Computed values

ZnCdS2 [P3m1], +3% biaxial strain in the (0001) plane
functional: PBE
conduction-band effective mass: 0.14 m₀

hexagonal Ge2Sb2Te5 [P-3m1], +1.2% shear strain between [0001] and [1-100]
functional: rev-vdW-DF2
strain energy per atom: 0.459 meV per atom
shear stress component: 0.418 GPa

TaTi3ZrN5 [I4mm]
functional: RPBE
remark: doubtful: it includes the strain energy of another functional's geometry
E_f: -1.56 eV atom⁻¹

TaNi2 [I4/mmm]
functional: PBE
ρλ perpendicular to the c-axis: 12.56 10⁻¹⁶ Ω m²
ρλ along the c-axis: 15.52 10⁻¹⁶ Ω m²

Ge2Sc2Te5 [P-3m1]
functional: r2SCAN
remark: doubtful: it includes the strain energy of another functional's geometry
E_f: -0.75 eV atom⁻¹

Sr2ZrHfO6 [Cm]
functional: PBEsol
minimum distance from Zr to any other atom: 2.032 Å

HfSeTe, 2D form, +2.4% biaxial strain in its plane
functional: SevenNet-0 (machine-learned potential)
strain energy per atom: 6.709 meV per atom
avg. in-plane σ_2D (tension > 0): 0.986 N/m

Pt2Pb7Sn [Cm], +0.5% biaxial strain in the (001) plane
functional: PBEsol
remark: doubtful: the k-mesh, or the interpolation on it, may be too coarse
average DOS within approximately ±0.2 eV of the Fermi level: 0.535 states/eV per atom

AlGaN2 [R3m], +3% biaxial strain in the (0001) plane, other dimensions held
functional: LDA
frequency of the lowest Γ-point optical mode (negative values denote imaginary frequencies): 183.4 cm^-1

Al4PtCo2 [Cm]
functional: PBEsol
magnetization M: 0.05 μ_B/atom

Sn4C3Ge [P3m1]
functional: rev-vdW-DF2
E_f: 0.75 eV atom⁻¹

PbSiGe2 [P3m1], -1.5% uniaxial strain along [0001]
functional: r2SCAN
cell parameter a: 4.192 Å
c: 13.66 Å
theoretical density: 6.081 g/cm³
mean distance to the closest neighbouring atom: 2.490 Å
shortest Si–neighbor distance in the first coordination shell: 2.372 Å
longest Si–X distance (X = first-shell neighbor): 2.673 Å

LuYTa2O8 [C2]
functional: PBE
remark: without LO-TO splitting
highest optical phonon frequency at Γ: 793 cm^-1

Cu6PtIr [P-6m2]
functional: PBEsol
volume per atom: 12.3 Å³/atom

MoNbTaSi6 [P2]
functional: PBE
cell parameter a: 4.735 Å
b-axis lattice constant: 6.568 Å
c: 4.772 Å
theoretical density: 6.937 g/cm³
mean distance to the closest neighbouring atom: 2.564 Å
β (conventional cell): 119.7 degrees

cryolite-type sodium hexafluoroyttrate
functional: PET-MAD-S 1.6 (machine-learned potential)
volume per atom: 14.0 Å³/atom

Sn3GeSi8 [Cm], +1% uniaxial strain along [010]
functional: PBEsol
volume per atom: 23.6 Å³/atom

GeSb2Se4, 2D form, -1% uniaxial strain in its plane, at right angles to a shortest lattice vector
functional: HSEsol
theoretical E_g^dir: 0.616 eV

boron nitride [F-43m]
functional: PBE
volume per atom: 6.0 Å³/atom
experimental value: volume = 5.91 Å³/atom (diffraction)

In2AlN2Sb [Imm2]
functional: r2SCAN
average DOS within approximately ±0.2 eV of the Fermi level: 0.171 states/eV per atom

Ni4Ru4Ge3Si5 [Pm]
functional: PBEsol
E_f: -0.51 eV atom⁻¹

TaS2, sheet, +2.4% biaxial strain in its plane
functional: r2SCAN
electron work function: 6.12 eV

Pt2Zn3 [P63/mmc], on the lattice of Pt2Sn3
functional: LDA
remark: doubtful
average DOS within approximately ±0.2 eV of the Fermi level: 0.392 states/eV per atom

LiMnAs [P4/nmm]
functional: PBE
average DOS within approximately ±0.2 eV of the Fermi level: 0.451 states/eV per atom
spin polarization P close to the Fermi level: 6.80 %
max. atomic spin moment m_s: 1.933 Bohr magnetons
experimental value: LiMnAs (tetragonal, antiferromagnetic, P4/nmm): ordered moment = 3.72 μB (for Mn, 1.6 K, neutron powder diffraction)